First-principles data

When Mg0.5Zn0.5O (alloy, P63mc) is measured, the band gap is 4.5 eV (film). Calculations on ordered Mg0.5Zn0.5O (P3m1, No. 156) with HSEsol yield a calculated smallest direct gap of 3.406 eV.
Calculations on ordered Sn0.75Si0.25 (P3m1, No. 156) (-1% isotropic strain within the (0001) plane) with SCAN (remark: doubtful: the gap is so narrow that the bands may be crossed or inverted) yield a calculated smallest direct gap of 0.178 eV.